{"compound": "MgVO2", "space_group": "R-3m, No. 166", "method": "DFT-r2SCAN", "density [g/cm³]": 4.67, "energy above competing phases [meV/atom]": 17, "cohesive energy [eV/atom]": 5.62}
{"compound": "K3GdSc2O6", "space_group": "C2/m", "method": "DFT-HSE06", "computed band gap [eV]": 5.16}
{"compound": "YPtAlO5", "space_group": "Pbam, No. 55", "method": "DFT-r2SCAN", "net moment [μB per atom]": 0.00}
{"compound": "Cd11Si4O18F2", "space_group": "P4mm", "method": "DFT-HSE06", "net moment [μB per atom]": 0.00}
{"compound": "B14C12N13", "space_group": "P-3", "method": "DFT-r2SCAN", "volume [Å³ per atom]": 9.5}
{"compound": "Ba2WO2N2", "space_group": "P2_1/c, No. 14", "method": "DFT-r2SCAN", "shear modulus [GPa]": 30, "Young's modulus [GPa]": 79}
{"compound": "CaTiO3", "space_group": "R3c, No. 161", "method": "DFT-HSE06", "volume [Å³ per atom]": 11.3, "experiment": "CaTiO3 (Pnma): volume = 11.18 Å³/atom (diffraction)"}
{"compound": "MgCdS2(001) surface", "space_group": "P-4m2, No. 115", "method": "DFT-r2SCAN", "surface energy [J/m²]": 0.69}
{"compound": "MnAl31O47F", "space_group": "P1", "method": "DFT-r2SCAN", "energy of formation [eV per atom]": -3.17}
{"compound": "Zn2AlAsSe2", "space_group": "Imm2, No. 44", "method": "DFT-r2SCAN", "computed least direct gap [eV]": 2.04}
{"compound": "V4SiC3", "space_group": "P6_3/mmc, No. 194", "method": "DFT-r2SCAN", "volume [Å³ per atom]": 10.1}
{"compound": "NaCaMgZrCo3Si3", "space_group": "P4/nmm, No. 129", "method": "r²SCAN+rVV10", "density [g/cm³]": 4.08, "energy above competing phases [meV/atom]": 40, "cohesive energy [eV/atom]": 4.56, "states at Fermi level [per eV per atom]": 0.51}
{"compound": "Ce3BiO4", "space_group": "P4/mmm, No. 123", "method": "revTPSS", "remark": "the magnetic order is undecided", "net moment [μB per atom]": 0.20}
{"compound": "SrLaZnTaO6", "space_group": "P2_1, No. 4", "method": "DFT-r2SCAN", "net moment [μB per atom]": 0.00}
{"compound": "LaInTi2Sb2O12", "space_group": "P2/c, No. 13", "method": "G0W0@r²SCAN, before the exciton", "computed band gap by G0W0, before the exciton [eV]": 4.97}
{"compound": "Cd14TiTe16(001) surface", "space_group": "P-42_1m, No. 113", "method": "r²SCAN+rVV10", "ionization potential [eV]": 5.81}
{"compound": "SrMgCdP2", "space_group": "P2_1/m, No. 11", "method": "DFT-r2SCAN", "energy of formation [eV per atom]": -0.96}
{"compound": "Y2Ru3Si(0001) surface", "space_group": "R-3m, No. 166", "method": "RPBE", "adsorption energy of N by RPBE [eV]": -1.62}
{"compound": "Ti2CO", "space_group": "P4/nmm, No. 129", "method": "DFT-r2SCAN", "energy of formation [eV per atom]": -1.85}
{"compound": "AuScW2N4", "space_group": "R-3m, No. 166", "method": "DFT-r2SCAN", "bulk modulus [GPa]": 278}
{"compound": "Zr4MoRuC2N2", "space_group": "Pmma, No. 51", "method": "DFT-r2SCAN", "density [g/cm³]": 7.80, "energy above competing phases [meV/atom]": 25, "cohesive energy [eV/atom]": 7.16, "states at Fermi level [per eV per atom]": 0.29}
{"compound": "Zr3Cu4Sn4", "space_group": "I-42m, No. 121", "method": "DFT-r2SCAN", "volume [Å³ per atom]": 21.1}
{"compound": "KSnPS4", "space_group": "P2_1, No. 4", "method": "DFT-r2SCAN", "bulk modulus [GPa]": 14}
{"compound": "Cs2Rb2BaSrTh2O8", "space_group": "C2/m, No. 12", "method": "DFT-HSE06", "computed band gap [eV]": 3.87}